{"compound": "C5H4F2OS2", "space_group": "C2/c", "system": "(100) biaxial strain, ε = +0.5%", "method": "r²SCAN+rVV10", "theoretical electronic band gap [eV]": 3.51}
{"compound": "Cs2BaCd2Se4", "space_group": "C2/m", "method": "vdW-DF-cx", "theoretical electronic band gap [eV]": 1.54}
{"compound": "Li7Cu", "space_group": "Pmmm", "method": "DFT-PBEsol", "theoretical electronic band gap [eV]": 0.00}
{"compound": "krypton (Kr)", "space_group": "Fm-3m", "method": "DSH", "theoretical electronic band gap [eV]": 12.43, "experiment": "Kr (solid, Fm-3m): band gap = 11.61 eV"}
{"compound": "Zr2HfS2Se4", "space_group": "P3m1", "system": "(0001) biaxial strain, ε = +1.5%", "method": "DFT-HSE06", "theoretical electronic band gap [eV]": 1.21}
{"compound": "wurtzite indium phosphide", "space_group": "P63mc", "system": "(10-10) biaxial strain, ε = -0.8%", "method": "RS-DDH", "theoretical electronic band gap [eV]": 1.27, "experiment": "InP (P63mc): band gap = 1.42 eV (nanostructure, 300 K, photoluminescence)"}
{"compound": "Pb2Cr3As2O2", "space_group": "I-4m2", "system": "(001) biaxial strain, ε = -2%", "method": "DFT-HSE06", "remark": "doubtful", "theoretical electronic band gap [eV]": 0.00}
{"compound": "ScBr2I", "space_group": "C2/m", "method": "HSE06+D3", "theoretical electronic band gap [eV]": 3.68}
{"compound": "KLi2LaI6", "space_group": "R3", "method": "sX-LDA", "theoretical electronic band gap [eV]": 3.92}
{"compound": "Mn2Mo2Cr3Ru", "space_group": "Pmmm", "system": "at 9 GPa", "method": "PBEsol+DMFT", "theoretical electronic band gap [eV]": 0.00}
{"compound": "NiCu2Al4", "space_group": "Cmmm", "method": "HSEsol", "theoretical electronic band gap [eV]": 0.00}
{"compound": "IrRhSi2", "space_group": "P21/m", "method": "WC", "theoretical electronic band gap [eV]": 0.00}